DFT results

the vanadium tin germanide VSnGe (P3_112, #151) was studied in MS1, where its magnetic moment per atom equals 0.3 μB/atom.
the scandium gallium aluminum phosphide Sc3Ga2Al3P8 (Cmm2, #35) was studied in TPSS, where its directional harmonic mean hole mass ⟨1/m_h*⟩⁻¹ equals 1.466 m0.
ordered GeS0.4Se0.2Te0.4 (C2/m, #12) was studied in PET-OMat-S (machine-learned potential), where its lowest zone-centre optic mode frequency (negative when imaginary) equals -121.6 cm-1.
PdRu8 intermetallic (I4/mmm, #139) was studied in DFT-PBEsol, where its lowest zone-centre optic mode frequency (negative when imaginary) equals 136.7 cm-1.
Within revTPSS, CaGe3Te4 (Pm, #6) is found to have an effective mass of electrons of 0.21 m0.
Within PET-OMat-S+D3(BJ) (machine-learned potential), the tantalum oxide Ta2O5 (Pmmn, #59) is found to have a volume of 14 Å³/atom. In experiments on Ta2O5 (Pmmm), the volume is 12.73 Å³/atom (diffraction).
ZrNi2Cd5 intermetallic (I4/mmm, #139) (constrained to the ZrNi2Al5 lattice) was studied in SOGGA, where its DOS within ~0.2 eV of E_F equals 0.624 states/eV per atom.
Within rVV10, C30H32N2O2 (P-1, #2) (at a pressure of 2 GPa) is found to have a calculated smallest direct gap of 0.772 eV.
the thallium mercury tin sulfide Tl2HgSnS4 (C2, #5) was studied in M08-HX, where its calculated bandgap energy equals 4.2 eV.
BaAgNiAl5 (Imm2) was studied in PET-OMat-S (machine-learned potential), where its bulk elastic modulus equals 65 GPa.
Within DFT-HSE06, FeBr2 (C2/m) (remark: not the ground state; doubtful) is found to have a calculated bandgap energy of 2.9 eV.
LiYPo2 (R-3m, #166) was studied in DFT-r2SCAN, where its volume equals 31 Å³/atom.